Ba3Mg4Zn2Sb6 in #157
functional: HSE06
lattice parameter along the a axis: 8.169 Å
c: 8.127 Å
mass per unit volume: 4.845 g/cm3
average nearest-neighbour interatomic distance: 2.961 Å
shortest Sb–X distance (X in the first shell): 2.819 Å
longest Sb–neighbour distance in the first coordination sphere: 2.916 Å

Sc2Ru3Co in #166
functional: PET-OMat-S (machine-learned potential)
elastic constant C44: 51.74 GPa
Poisson's ratio (Voigt–Reuss–Hill average): 0.360
polycrystalline longitudinal elastic wave velocity vl: 5.581 km/s
polycrystalline shear wave velocity: 2.612 km/s
Debye temperature derived from elastic moduli: 350.0 K

Mo2IrO6 in #164, under an applied pressure of 7.5 GPa
functional: r2SCAN
remark: not the ground state
lattice parameter along the a axis: 3.487 Å
c: 8.286 Å
mass per unit volume: 9.135 g/cm3
average nearest-neighbour interatomic distance: 2.084 Å
shortest Mo–X distance (X in the first shell): 2.098 Å
longest Mo–neighbour distance in the first coordination sphere: 2.131 Å

Ba4ZnAg2Al in #25, ordering with Pmm2 symmetry, 50% of pairs unlike
functional: r2SCAN
lattice parameter along the a axis: 4.793 Å
b-axis length: 5.178 Å
c: 11.71 Å
mass per unit volume: 4.897 g/cm3
average nearest-neighbour interatomic distance: 3.064 Å

RbKTiCl6 in #82
functional: r2SCAN
G_Hill: 8.21 GPa
Hill-averaged Young's modulus: 20.94 GPa
elastic constant C11: 28.06 GPa
elastic constant C12: 6.89 GPa
elastic constant C13: 11.74 GPa

CoPt2Cu2 in #164
functional: PBEsol
ΔEf: -0.04 eV atom⁻¹

CdZn3GeO6 in #160
functional: GW (G₀W₀@HSE06)
theoretical Eg (direct): 1.633 eV

Hf4Ru3Co in #47, (001) plane strained biaxially by +1%
functional: r2SCAN
DOS near EF (about ±0.2 eV): 0.371 states/eV per atom
spin polarization around the Fermi energy: 46.10 %
maximum atom-resolved spin moment: 1.555 Bohr magnetons

La3TiSb5 in #193, uniaxially strained by -3% along [11-20]
functional: PBEsol
mean atomic volume: 26.3 Å^3/atom

NiTiO3 in #155, ordering with R32 symmetry, 75% of pairs unlike
functional: r2SCAN
magnetic moment per atom: 0.40 μB/atom
measured: NiTiO3 (R-3): saturation moment per atom 0.446 μB (in a saturating field, 1.5 K, pulsed-field magnetisation)

C24H18N6 in #2, under an applied pressure of 1.5 GPa
functional: vdW-DF3-opt1
remark: without LO-TO splitting
ω_max(Γ): 3133 1/cm

Si2H6O2S in Cmcm
functional: rVV10
hole conductivity effective mass (directional harmonic mean): 1.630 m_0

C4Cl3CoO4Si in #146
functional: HSE06+D3
mean atomic volume: 20.0 Å^3/atom

TaRu4Ge3 in #139
functional: PET-OMat-S (machine-learned potential)
lowest zone-center optical phonon frequency (negative if imaginary): 105.2 1/cm

In5N2P3 in #44
functional: r2SCAN
mass per unit volume: 5.466 g/cm3
average nearest-neighbour interatomic distance: 2.317 Å
lattice parameter along the a axis: 3.904 Å
b-axis length: 19.87 Å
c: 5.443 Å
average P-site bond length (4 nearest neighbors): 2.522 Å

Na2ZnSiTe4 in I-4, at 2 GPa
functional: r2SCAN
mean atomic volume: 29.9 Å^3/atom

V3SnGe5 in #5
functional: HSE06
theoretical VBM–CBM gap: 0.00 eV

IrRe3 in Pm-3m
functional: HSE12s
theoretical VBM–CBM gap: 0.00 eV

AlVO3 in #12, up-up-down magnetic order
functional: vdW-DF2
magnetic moment per atom: 0.13 μB/atom

Ru2SiGe in #164
functional: optPBE-vdW
mean atomic volume: 13.5 Å^3/atom

V6CuTeSe in #174
functional: rMS-RPBEl
remark: doubtful: it includes the strain energy of another functional's geometry
ΔEf: -0.03 eV atom⁻¹

GaAl6Sb4As3 in #160
functional: r2SCAN
mean atomic volume: 26.5 Å^3/atom

K3Ag2AuAs2 in C2/m, -1.2% biaxial strain in the (001) plane
functional: r2SCAN
electron effective mass: 0.24 m_0

Sc4CdCu2Zn in #166, (0001) plane strained biaxially by +1.5%
functional: HSEsol+SOC
mean atomic volume: 18.8 Å^3/atom

Ca4AgO5 in #87
functional: PBEsol+D3
remark: doubtful: it includes the strain energy of another functional's geometry
ΔEf: -2.52 eV atom⁻¹

CuAl2-type Cr2B, (001) plane strained biaxially by +2%
functional: PBEsol
DOS near EF (about ±0.2 eV): 0.942 states/eV per atom
elastic strain energy: 12.79 meV per atom
average in-plane normal stress (+ tensile, − compressive): 10.56 GPa

Sc2Ni9Ga in P4/mmm
functional: PBEsol
magnetic moment per atom: 0.12 μB/atom

Xe in #229
functional: HSE06+D3
mean atomic volume: 73.1 Å^3/atom

TiW2CrN4 in #156, ordering with P3m1 symmetry, 14% of pairs unlike
functional: r2SCAN
mass per unit volume: 11.30 g/cm3
average nearest-neighbour interatomic distance: 2.122 Å
lattice parameter along the a axis: 2.838 Å
c: 22.06 Å

SnF2O3S2 in #152
functional: LDA
DOS near EF (about ±0.4 eV): 0.109 states/eV per atom

HfIrPd in #63
functional: r2SCAN+rVV10
theoretical VBM–CBM gap: 0.00 eV

spinel CuCr2Te4, parallel magnetic moments
functional: HSE06
maximum atom-resolved spin moment: 3.223 Bohr magnetons
measured: CuCr2Te4 (spinel, Fd-3m): ordered moment 3.1118 μB (for Cr, 4.2 K, B site)